Simulation summary

SevenNet-0 (machine-learned potential) run on CuSbOSe [R3m] finished: elastic stiffness c11 = 76.80 GPa, elastic stiffness c12 = 84.54 GPa, elastic stiffness c13 = 31.12 GPa, elastic stiffness c33 = 98.59 GPa, elastic stiffness c44 = -37.58 GPa
HSE06 run on SC16 GaAs [Pa-3], at 4 GPa finished: calculated band gap = 0.18 eV; vs lab value: GaAs (F-43m) at ambient pressure: band gap = 1.42 eV (298 K, direct)
MACE-MPA-0 (machine-learned potential) run on PtCoOSe [R3m], uniaxial strain ε = +0.75% along [1-100] (remark: doubtful: it relaxed to a cell whose proportions differ from the given one's by over 8%) finished: E_strained − E_unstrained = -0.042 meV/atom, uniaxial stress (tension positive) = -0.099 GPa
PBEsol run on Ca₃Zr₃Sn₂C₂ [P-4m2], biaxially strained by +0.5% in the (100) plane finished: atomic volume = 20.7 A^3/atom
PBEsol run on InGaO₃ [P6₃/mmc] finished: atomic volume = 11.5 A^3/atom; vs lab value: volume = 11.42 Å³/atom (diffraction)
PET-MAD-S 1.6 (machine-learned potential) run on wurtzite mercury sulfide, uniaxial strain ε = -2.4% along [11-20] finished: E_strained − E_unstrained = 1.793 meV/atom, uniaxial stress (tension positive) = -0.883 GPa
LAK run on InAl2P2As [P3m1] finished: bulk modulus K = 76 GPa
r²SCAN run on sapphire (aluminum oxide), under an applied pressure of 10 GPa finished: calculated lowest direct bandgap = 7.547 eV; vs lab value: Al2O3 (α, R-3c) at ambient pressure: band gap = 8.8 eV (direct)
r2SCAN+rVV10 run on Hf₂N₂FBr, two-dimensional crystal (remark: doubtful) finished: VBM depth below vacuum = 6.76 eV
PBE run on SnHfSiO₆ [P2] finished: calculated band gap = 3.37 eV
PBEsol run on SnCSe4 [C2/m] finished: formation energy from the elements = 0.32 eV atom⁻¹
PBEsol run on Na₃CaLaSe₄ [P-43m] (remark: without LO-TO splitting) finished: highest-frequency Γ mode without LO–TO splitting = 255 1/cm
MACE-MPA-0 (machine-learned potential) run on HT-LCO finished: modulus of rigidity (Hill average) = 62.14 GPa, VRH Young's modulus = 163.2 GPa, elastic stiffness c11 = 290.7 GPa, elastic stiffness c12 = 114.5 GPa, elastic stiffness c13 = 70.52 GPa, elastic stiffness c33 = 236.0 GPa; vs lab value: shear modulus = 80 GPa (pulse-echo ultrasound), Young's modulus = 191 GPa (nanoindentation)
PBE run on Mn₂Co₂₁B₆ [Fm-3m] finished: theoretical density = 8.307 g cm⁻³, average nearest-neighbor distance = 2.108 Å, unit-cell parameter a = 10.41 Å, average nearest-neighbor distance at the 4-coordinate Mn site = 2.366 Å
PET-OMat-S (machine-learned potential) run on MgCdZn2O4 [Amm2] finished: atomic volume = 14.0 A^3/atom
PBE run on tausonite (STO) finished: electron band mass = 0.58 m_0; vs lab value: electron mass = 1.5 mₑ (a cyclotron mass, at a low temperature, by quantum oscillations, on electron-doped single crystals)
PET-OMat-S (machine-learned potential) run on InGaAl2P4 [P3m1], -1.5% biaxial strain in the (0001) plane finished: E_strained − E_unstrained = 5.211 meV/atom, average in-plane normal stress (+ tensile, − compressive) = -2.565 GPa
MACE-MPA-0+D3(BJ) (machine-learned potential) run on cuprite-type silver(I) oxide, biaxially strained by -0.8% in the (110) plane finished: atomic volume = 18.1 A^3/atom; vs lab value: unstrained Ag2O (Pn-3m): volume = 17.98 Å³/atom (diffraction)
r²SCAN run on CuAu-ordered Ga2PAs [P-4m2] finished: frequency of the lowest Γ-point optical mode (negative values denote imaginary frequencies) = 94.77 1/cm
PBE run on RuCo₄Si₁₀ [C2/m], under an applied pressure of 4 GPa finished: longest center-to-vertex distance in the Si coordination polyhedron = 2.850 Å, change in cell volume = -2.218 %
LDA run on PtNi2 [Immm] finished: DOS near E_F (about ±0.2 eV) = 1.579 states/eV per atom, Fermi velocity averaged over the Fermi surface = 2.571 10⁵ m/s, near-E_F spin polarization = -57.62 %, maximum local spin moment = 0.628 Bohr magnetons
LDA run on Al₄TeSeS₂ [P3m1], uniaxial strain ε = -0.75% along [1-100] (remark: doubtful: the gap is so narrow that the bands may be crossed or inverted) finished: calculated lowest direct bandgap = 0.890 eV
Vashishta (force field) run on wurtzite silicon carbide finished: energy relative to the P3m1 phase = 9.23 meV/atom
PBE run on Ru₂C₃ [P6₃/mmc] finished: formation energy from the elements = 0.52 eV atom⁻¹